A (10-10)-oriented surface of 1T-iridium ditelluride (10.2 Å thick film) was studied in PBE, where its E_vac − E_F equals 4.72 eV. Measurements on IrTe2 (P-3m1) find a work function of 5.3 eV (single crystal, (001) face, 298 K, photoemission secondary-electron edge).
An atomically thin sheet of monoclinic MoTaS4 (C2/m) (2-layer slab) was studied in PBE+D3(BJ), where its E_vac − E_F equals 5.97 eV.
The (010) surface of WMo (Cmmm) (11.2 Å film) was studied in PBE, where its E_vac − E_F equals 4.60 eV.
An atomically thin sheet of SnVS2Se2 was studied in PW91, where its E_vac − E_F equals 5.75 eV.
Within r²SCAN, a (100)-oriented surface of monoclinic ordered NiGe0.5Si0.5 (P21) (4.6 Å thick film) is found to have an E_vac − E_F of 4.67 eV.
S incorporated on the Se sublattice (SSe) (3-fold site) in a sheet of Bi3Se4 (1-in-16 replacement) was studied in PBE (remark: doubtful), where its E_vac − E_F equals 4.50 eV.
Within PBE, the (100) surface of Cr3B4 (Immm) (5.8 Å film) (remark: doubtful) is found to have an E_vac − E_F of 4.67 eV. In the lab, Cr3B4 (Immm) shows a work function of 3.14 eV (298 K).
A (100)-oriented surface of monoclinic Cu4Co (C2/m) (14.6 Å thick film) was studied in PBE, where its E_vac − E_F equals 4.66 eV.
A (001)-oriented surface of cubic cobalt monogermanide (4.6 Å thick film) was studied in r²SCAN, where its E_vac − E_F equals 4.58 eV.
A film, in (100) orientation, of ordered Sn0.5Si0.5 (thickness ~11 Å, Al replacing the outermost Si atoms) was studied in PBE, where its E_vac − E_F equals 4.18 eV.
An atomically thin sheet of monoclinic TaZrHfS6 (Cm) (thickness 1 layer) was studied in PBE+D3(BJ), where its E_vac − E_F equals 5.24 eV.
The (010) surface of InSb (Pmmn) (12.2 Å film) was studied in PBE, where its E_vac − E_F equals 4.21 eV. Measurements on InSb (zinc blende, F-43m) find a work function of 4.77 eV.
Within PBEsol, a (110)-oriented surface of zinc-blende aluminium antimonide (6.5 Å thick film) is found to have an E_vac − E_F of 4.97 eV. As measured, the (110) surface of AlSb (F-43m) has a work function of 4.86 eV (single crystal, (110) face, p-type, cleaved facet).
The (100) surface of TiNbO4 (Cmmm) (6.6 Å film) was studied in vdW-DF, where its E_vac − E_F equals 4.76 eV.
Within PW91, a (001)-oriented surface of β-antimony(III,V) oxide (C2/c) (3.9 Å thick film) is found to have an E_vac − E_F of 5.88 eV.
The (11-20) surface of AlCu (P-6m2) (11.0 Å film) was studied in PBEsol, where its E_vac − E_F equals 4.07 eV.
A (0001)-oriented surface of hcp metallic lead (17.5 Å thick film) was studied in LDA, where its E_vac − E_F equals 4.06 eV. In the lab, Pb (Fm-3m) shows a work function of 3.97 eV (photoelectric).
An atomically thin sheet of hexagonal niobium(IV) selenide (P63/mmc) (3-layer slab) was studied in vdW-DF-C09, where its E_vac − E_F equals 5.76 eV. Experimentally, NbSe2 (P63/mmc) has a work function of 5.9 eV.
A film, in (001) orientation, of nickel monogermanide (~9 Å thick) was studied in PBE, where its E_vac − E_F equals 4.49 eV.
Within PBE, a (0001)-oriented surface of D019 Mg0.75Cd0.25 (5.1 Å thick film) is found to have an E_vac − E_F of 3.77 eV.
A (10-10)-oriented surface of trigonal TaZr2C3 (P-3m1) (8.4 Å thick film) was studied in r²SCAN, where its E_vac − E_F equals 3.58 eV.
Within PBEsol, the (10-10) surface of eta-MgZn2 (P63/mmc) (4.5 Å film) (remark: doubtful) is found to have an E_vac − E_F of 3.82 eV.
A (010)-oriented surface of orthorhombic tungsten diphosphide (16.7 Å thick film) was studied in revPBE, where its E_vac − E_F equals 4.74 eV.
A film, in (110) orientation, of iron mononitride (thickness ~9 Å, Al replacing the outermost Fe atoms) was studied in r²SCAN, where its E_vac − E_F equals 4.62 eV.